{"formula": "Al6As2PSb3", "sg": "P31m", "xc": "DFT (LDA)", "remark": "doubtful: it includes the strain energy of another functional's geometry", "formation energy [eV per atom]": -0.3}
{"formula": "BiSb3Ta4Se16", "case": "freestanding sheet", "xc": "DFT-PBEsol", "work function [eV]": 5.4}
{"formula": "Sn2CGe", "sg": "R3m", "case": "(11-20) surface, 3.9 Å film", "xc": "DFT (LDA)", "ionization potential [eV]": 4.8}
{"formula": "CdCs2Cl2F2", "sg": "I4/mmm", "xc": "SevenNet-l3i5 (machine-learned potential)", "volume [Å³ per atom]": 31}
{"formula": "CrB-type VB", "sg": "Cmcm", "case": "(001) surface, 4.5 Å film", "xc": "PW91", "theoretical band gap [eV]": 0.0, "experiment": "bulk VB (Cmcm): band gap 0 eV (metallic, no gap)"}
{"formula": "NaAgCo2O4", "sg": "C2/m", "case": "(010) surface, 5.7 Å film", "xc": "DFT-PBE", "remark": "doubtful: the cell isn't fully relaxed", "theoretical smallest direct gap [eV]": 0.302}
{"formula": "ordered In0.5Ga0.5Se", "sg": "P63mc", "case": "freestanding sheet, 1 layer", "xc": "LDA (VWN)", "theoretical smallest direct gap [eV]": 1.474}
{"formula": "ordered Si0.5Ge0.25Sn0.25", "sg": "R3m", "case": "(11-20) surface, 10.3 Å film, hydrogen-capped", "xc": "DFT-HSE06", "ionization potential [eV]": 4.8}
{"formula": "titania (TiO2)", "sg": "Pnma", "xc": "Buckingham (force field)", "remark": "doubtful: it relaxed to a cell whose proportions differ from the given one's by over 8%", "volume [Å³ per atom]": 17, "experiment": "TiO2 (P42/mnm): volume 10.39 Å³/atom (diffraction)"}
{"formula": "3R-indium(II) selenide", "case": "freestanding sheet, 1 layer", "xc": "PBE+D3(BJ)", "mean distance to the nearest neighbour [Å]": 2.662, "height between the outermost atoms [Å]": 5.391, "lattice constant a [Å]": 4.027}
{"formula": "InGaP2", "sg": "P3m1", "case": "(11-20) surface, 8.0 Å film", "xc": "DFT-HSE06", "theoretical smallest direct gap [eV]": 2.537, "experiment": "bulk Ga0.5In0.5P (alloy, F-43m): band gap 1.9 eV (298 K, direct, random alloy (disordered Ga/In))"}
{"formula": "NbVN2", "sg": "P-6m2", "case": "(11-20) surface, 4.3 Å film", "xc": "DFT-PBEsol", "surface energy [J/m²]": 3.2}
{"formula": "HfSn2SiO8", "sg": "Cmm2", "case": "Al substituting for Sn (site 1 of 2), 1 in 8", "xc": "DFT-PBE", "remark": "doubtful: it includes the strain energy of another functional's geometry", "substitution energy [eV]": -2.3}
{"formula": "MoSiC2", "sg": "P3m1", "case": "P replacing C (P_C) (next to 4 Mo), 1 in 16", "xc": "DFT (LDA)", "density of states within about 0.4 eV of the Fermi level [states/eV per atom]": 0.382}
{"formula": "WC-type molybdenum monophosphide", "case": "(11-20) surface, 9.6 Å film", "xc": "DFT-PBEsol", "work function [eV]": 4.6}
{"formula": "GaAlTeSe", "sg": "P3m1", "xc": "PBE+D4", "hole mass (harmonic mean over directions) [m_e]": 0.177, "shear modulus (Hill average) [GPa]": 20.06, "Young's modulus (Hill average) [GPa]": 50.09, "highest zone-centre vibration of the computed cell [cm⁻¹]": 418.2}
{"formula": "Ge11Si", "sg": "P1", "case": "neutral vacant Ge site (Va_Ge) (site 2 of 11), 24-atom cell", "xc": "DFT-PBE", "net spin moment of the cell [μB]": 0.096, "largest spin moment on one atom [μB]": 0.013}
{"formula": "4H-barium manganese trioxide", "sg": "P63/mmc", "case": "neutral vacant Ba site (Va_Ba) (site 1 of 2), 40-atom cell, from the pure elements", "xc": "DFT-PBEsol", "remark": "not the ground state", "formation energy [eV]": 7.7}
{"formula": "Si3C5", "sg": "P-43m", "xc": "MEAM (force field)", "transverse speed of sound in a polycrystal [km/s]": 6.910, "elastic Debye temperature [K]": 1108}
{"formula": "CrMnSb2", "sg": "P-3m1", "xc": "DFT-PBE", "lattice constant a [Å]": 4.056, "lattice constant c [Å]": 5.694}
{"formula": "bismuth oxytelluride (Bi2O2Te)", "sg": "I4/mmm", "case": "(101) surface, 11.4 Å film", "xc": "r2SCAN+D4", "remark": "doubtful: it includes the strain energy of another functional's geometry", "surface energy [J/m²]": 0.6}
{"formula": "MoTe2", "case": "sheet", "xc": "HSE06@PBE", "electron affinity [eV]": 3.3}
{"formula": "Al3GaO6", "sg": "R-3", "case": "neutral Al vacancy (site 1 of 2), 40-atom cell, from the pure elements", "xc": "DFT-PBE", "formation energy [eV]": 12.1}
{"formula": "MnZnTe2", "sg": "P-3m1", "case": "(10-10) surface, 10.7 Å film", "xc": "DFT (LDA)", "theoretical band gap [eV]": 0.0, "experiment": "bulk MnZnTe2 (alloy, F-43m): optical gap 2.0 eV (UV-vis-NIR absorption edge)"}